DFT results

Experimentally, AuRbSe (Cmcm) has a = 6.782, b = 8.332, c = 6.744 Å (diffraction, on the paper's own axes).
Task: estimate the PBEsol result for AuRbSe [Cmcm, no. 63] (ε_biax = +1.6% in the (100) plane).
Answer: unit-cell parameter a 6.756 Å, lattice constant b 8.492 Å, unit-cell edge length c 6.901 Å, D_calc 6.064 g cm⁻³, average nearest-neighbor distance 2.757 Å and min. Se–1NN distance 2.425 Å

Task: estimate the PET-OMat-S (machine-learned potential) result for NiPt₂CoSi₄ [Pm, no. 6] (ε_biax = +1.5% in the (001) plane).
Answer: strain energy 5.313 meV per atom and avg. in-plane stress (+ = tension) 4.141 GPa